Computed values

At the DFT (r2SCAN) level, W2Ta3 [Fmmm] shows an average volume per atom of 17.1 Å3/atom.
According to DFT-LDA, TiSi [Cmmm] has an average volume per atom of 13.8 Å3/atom.
At the PET-OMAD-S+D3(BJ) (machine-learned potential) level, BrF3 [Cmc21] shows an average volume per atom of 16.5 Å3/atom. When it is measured, the volume is 16.07 Å³/atom (diffraction).
According to DFT (PBEsol), Ge2STe [Pm] ((001) biaxial strain, ε = -1%) has an average volume per atom of 23.6 Å3/atom.
According to DFT (PBEsol), Rb2Pd3Se4 [Fddd] (+2% uniaxial strain along [010]) has an average volume per atom of 26.5 Å3/atom.
According to DFT (r2SCAN), Ba2ZnTeO6 [Fm-3m] ((001) biaxial strain, ε = +2%) has an average volume per atom of 13.7 Å3/atom.
According to PET-OMat-S+D3(BJ) (machine-learned potential), anatase TiO2 [I41/amd] (uniaxially strained by +2% along [110]) has an average volume per atom of 11.5 Å3/atom. Experimentally, unstrained TiO2 (I41/amd) has a volume of 11.36 Å³/atom (diffraction).
At the rigid-ion Morse (force field) level, BaSrZr2O6 [P4/mmm] ((001) biaxial strain, ε = +3%) shows an average volume per atom of 15.3 Å3/atom.